Calculated properties

Q: What does r2SCAN give for Al2CuAgS4 (I-42m, no. 121)?
A: The shear modulus μ is 28 GPa and the E-modulus is 76 GPa.

Q: What does r2SCAN give for GaAgGeS4 (P1, no. 1)?
A: The shear modulus μ is 17 GPa and the E-modulus is 43 GPa.

Q: What does r2SCAN+U give for NiNa4O4 (P-1, no. 2)?
A: The shear modulus μ is 27 GPa and the E-modulus is 69 GPa.

Task: estimate the r2SCAN+U result for CrRb2O3 (C2/c, no. 15).
Answer: shear modulus μ 25 GPa and E-modulus 65 GPa

Q: What does r2SCAN give for Mo3Ti3B4 (Amm2, no. 38)?
A: The shear modulus μ is 194 GPa and the E-modulus is 463 GPa.

Q: What does r2SCAN+rVV10 give for InNi4Sb (P-6m2, no. 187)?
A: The shear modulus μ is 40 GPa and the E-modulus is 112 GPa.

Q: What does r2SCAN give for Ru2Ir (Cmcm)?
A: The shear modulus μ is 196 GPa and the E-modulus is 496 GPa.

Task: estimate the r2SCAN result for Co2Y3B2N3 (I4/mmm, no. 139).
Answer: shear modulus μ 122 GPa and E-modulus 303 GPa

Task: estimate the r2SCAN+rVV10 result for MgBa2S3 (Pnma, no. 62).
Answer: shear modulus μ 27 GPa and E-modulus 69 GPa

Q: What does r2SCAN+U give for CuV2(PO4)3 (R-3c)?
A: The shear modulus μ is 48 GPa and the E-modulus is 130 GPa.

Task: estimate the r2SCAN result for TmTlTe2 (R-3m, no. 166).
Answer: shear modulus μ 22 GPa and E-modulus 54 GPa

Q: What does r2SCAN give for Sn3Co2Fe (Pmma, no. 51)?
A: The shear modulus μ is 53 GPa and the E-modulus is 135 GPa.

Q: What does r2SCAN give for AlFe3Si2 (P4/mmm, no. 123)?
A: The shear modulus μ is 154 GPa and the E-modulus is 383 GPa.

Measurements on CdI2 (P-3m1) find a shear modulus of 8.51 GPa (CdI2 type, 298 K, Hill average of single-crystal elastic constants, Brillouin scattering).
Q: What does r2SCAN+rVV10 give for 2H-CdI2 (P-3m1)?
A: The shear modulus μ is 9 GPa and the E-modulus is 24 GPa.

Task: estimate the r2SCAN+rVV10 result for ThBa2S4 (Pbam, no. 55).
Answer: shear modulus μ 24 GPa and E-modulus 62 GPa

Task: estimate the r2SCAN result for Gd2SiO5 (P2_1/c, no. 14).
Answer: shear modulus μ 58 GPa and E-modulus 152 GPa

Q: What does r2SCAN+rVV10 give for ScPrS3 (Pnma, no. 62)?
A: The shear modulus μ is 40 GPa and the E-modulus is 104 GPa.

Q: What does r2SCAN+rVV10 give for BaNiS2 (P4/nmm)?
A: The shear modulus μ is 29 GPa and the E-modulus is 73 GPa.

Measurements on SnNb2C (P63/mmc) find a Young's modulus of 216 GPa.
Q: What does r2SCAN give for SnNb2C MAX phase (P6_3/mmc, no. 194)?
A: The shear modulus μ is 85 GPa and the E-modulus is 220 GPa.

Q: What does r2SCAN+rVV10 give for Sn2InBr5 (I4/mcm, no. 140)?
A: The shear modulus μ is 11 GPa and the E-modulus is 27 GPa.

Q: What does r2SCAN+rVV10 give for KIn2Sb2 (C2/m)?
A: The shear modulus μ is 12 GPa and the E-modulus is 31 GPa.

Experiment gives AgI (β, P63mc) a shear modulus of 4.4 GPa and a Young's modulus of 12 GPa.
Q: What does r2SCAN+rVV10 give for AgI (P6_3mc, no. 186)?
A: The shear modulus μ is 7 GPa and the E-modulus is 18 GPa.

Task: estimate the r2SCAN result for antifluorite Rb2O.
Answer: shear modulus μ 11 GPa and E-modulus 28 GPa

Q: What does r2SCAN give for InPd8Te2 (C2/m, no. 12)?
A: The shear modulus μ is 31 GPa and the E-modulus is 85 GPa.

Task: estimate the r2SCAN result for LaZn3As3 (Pnma).
Answer: shear modulus μ 40 GPa and E-modulus 101 GPa

Task: estimate the r2SCAN+rVV10 result for Sn4SbSe7 (P-3m1).
Answer: shear modulus μ 12 GPa and E-modulus 33 GPa

Task: estimate the r2SCAN+U result for Co3La4O9 (Pnma, no. 62).
Answer: shear modulus μ 48 GPa and E-modulus 127 GPa

Q: What does r2SCAN+rVV10 give for α-Mo2ZrO8?
A: The shear modulus μ is 18 GPa and the E-modulus is 46 GPa.

Q: What does r2SCAN give for perovskite RuCaO3?
A: The shear modulus μ is 83 GPa and the E-modulus is 219 GPa.

Task: estimate the r2SCAN result for SrSi2O5 (C2/c).
Answer: shear modulus μ 36 GPa and E-modulus 91 GPa

Q: What does r2SCAN+rVV10 give for SrY2Si3O10 (P-1)?
A: The shear modulus μ is 50 GPa and the E-modulus is 126 GPa.

Q: What does r2SCAN+rVV10 give for Ga2BaAs2 (P2_1/c, no. 14)?
A: The shear modulus μ is 28 GPa and the E-modulus is 69 GPa.